First-principles data

According to SCAN+rVV10, Pb2SSe2Te (P3m1) has a mean atomic volume of 31.1 Å^3/atom. According to PBEsol+D3(BJ), Mg2Cd2S3Te (Cmmm) has an electronic DOS in a window of about ±0.2 eV centered on the Fermi energy of 0.095 states/eV per atom. According to DFT-HSE06, NbW3 (Fm-3m) (remark: doubtful: it includes the strain energy of another functional's geometry) has a formation energy from the elements of -0.07 eV atom⁻¹. At the DFT-HSE06 level, In2AlGaSe4 (Cm) (remark: doubtful: a label or description may not fit the structure that was computed) shows a lattice parameter c of 6.396 angstrom. According to DFT-r2SCAN, CdZn2Se3 (P3m1) (at 4.5 GPa) has a mean atomic volume of 23.1 Å^3/atom. At the DFT-r2SCAN level, SrRuTeO6 (P312) (at 20 GPa) shows a net magnetization of 0.22 Bohr magnetons per atom. At the DFT-PBEsol level, VCo2Zn (P4/mmm) (remark: without LO-TO splitting) shows an ω_max(Γ) of 293 cm-1. At the r²SCAN+rVV10 level, Pd3HgO6 (Cmmm) shows a mean atomic volume of 11.6 Å^3/atom. According to DFT-PBEsol, Cu2Al2SO3 (Pm) has a bulk elastic modulus of 138 GPa. According to optB88-vdW, Ca4GeSe5 (I4) has a mean atomic volume of 26.0 Å^3/atom. At the DFT-r2SCAN level, 1T-PdTe2 (-2.25% uniaxial strain along [0001]) shows an electronic DOS in a window of about ±0.2 eV centered on the Fermi energy of 0.469 states/eV per atom, a Fermi velocity averaged over the Fermi surface of 6.593 10⁵ m/s, a strain energy Es of 1.750 meV per atom and a uniaxial stress σ (positive in tension) of -0.998 GPa. At the r²SCAN+D3(BJ)-ATM+SOC level, Ti3NbC3N (Amm2) shows a formation energy from the elements of -1.22 eV atom⁻¹. At the HISS+SOC level, Ba2LuPO6 (Fm-3m) (-0.8% biaxial strain in the (001) plane) shows a mean atomic volume of 12.3 Å^3/atom. At the DFT-r2SCAN level, CaLa3Fe4C4 (I4mm) shows an electronic DOS in a window of about ±0.4 eV centered on the Fermi energy of 0.890 states/eV per atom, a maximum phonon frequency at Γ (simulation cell) of 583.8 cm-1 and a ΔE_mix vs. P4/nmm CaFeC and P4/nmm LaFeC of 5.965 meV per atom. At the B1WC level, CdHgO2 (I-42d) shows a mean atomic volume of 16.7 Å^3/atom. In experiments on CdHgO2 (C2/m), the volume is 15.04 Å³/atom (diffraction). According to DFT-PBEsol, Ra2SrS3 (Immm) has a mean atomic volume of 32.0 Å^3/atom.